Task: estimate the PBE+U result for Ce1 Pd2 Si2 in I4/mmm.
Answer: largest spin moment on one atom 0.003 μB
When it is measured, the ordered moment is 0.7 μB (tetragonal ThCr2Si2 type, for Ce, neutron scattering).

Q: What does PBEsol give for half-Heusler GdPtBi?
A: The largest spin moment on one atom is 6.811 μB.
In the lab, GdPtBi (F-43m) shows an ordered moment of 7.6 μB (half-Heusler (MgAgAs type), for Gd, 0 K, neutron powder diffraction).